| Compound | Space group | System | Functional | Remark | Result | measured |
|---|---|---|---|---|---|---|
| Li2AuGe | F-43m | - | MS2 | - | theoretical bandgap 0.00 eV | - |
| Ga2Se3 | R-3c | - | PBEsol | - | elastic stiffness constant C44 11.16 GPa; Poisson's ratio (Voigt–Reuss–Hill average) 0.381; longitudinal acoustic velocity (polycrystalline average) 4.109 km/s; transverse wave speed cT in a polycrystalline solid 1.804 km/s; Debye temperature (elastic) 218.8 K | - |
| AlPSe4 | I-4 | - | vdW-DF-C09 | - | elastic stiffness constant C13 28.11 GPa; elastic stiffness constant C33 42.05 GPa; elastic stiffness constant C44 30.05 GPa; Poisson's ratio (Voigt–Reuss–Hill average) 0.263; longitudinal acoustic velocity (polycrystalline average) 3.564 km/s; transverse wave speed cT in a polycrystalline solid 2.023 km/s | - |
| MoAg | P4/nmm | - | PBE | - | theoretical bandgap 0.00 eV | - |
| MgO | Fm-3m | +2% biaxial strain in the (110) plane | PBEsol | - | ρ 3.475 g/cc; average distance from each atom to its closest neighbor 2.118 Å; min. Mg–1NN distance 2.118 Å; longest Mg bond length in the first coordination shell 2.147 Å; lattice strain perpendicular to the (110) planes -0.750 % | unstrained MgO (periclase, Fm-3m): density = 3583 kg/m³ |
| InSbNAs | P3m1 | - | LDA | - | average volume per atom 21.8 Å3/atom | - |
| wurtzite gallium nitride | - | -2% uniaxial strain along [0001] | PBEsol | doubtful | mean ε_trans 0.423 % | - |
| L12 ZrIr3 | Pm-3m | - | revPBE | - | electronic density of states near the Fermi level (within about 0.2 eV) 0.726 states/eV per atom; Fermi velocity averaged over the Fermi surface 4.935 10⁵ m/s | - |
| vacancy-ordered double perovskite cesium hexachlorotungstate(IV) | - | - | PET-MAD-S 1.6 (machine-learned potential) | - | average volume per atom 29.8 Å3/atom | volume = 29.87 Å³/atom (293 K, diffraction) |
| GaBP2 | P-4m2 | at 4.5 GPa | PBEsol | - | wavenumber of the lowest-lying optical phonon at the Brillouin zone centre (negative if imaginary) 157.1 cm-1; orientation-averaged phonon thermal conductivity at 300 K 89.14 W/m-K; 300 K lattice thermal conductivity (LTC) transverse to the c axis 99.17 W/m-K; κL along the c axis at 300 K 69.09 W/m-K; κl,avg (300 K, no isotope scattering) 98.39 W/m-K | - |
| LiGa2Ge | Fm-3m | - | r²SCAN | - | electronic density of states near the Fermi level (within about 0.2 eV) 0.569 states/eV per atom | - |
| CsCl | F-43m | - | PBE | - | ΔEf -1.93 eV atom⁻¹ | CsCl (Pm-3m): formation enthalpy = -443.1 kJ/mol, or -2.296 eV/atom (298.15 K, evaluated thermochemical data) |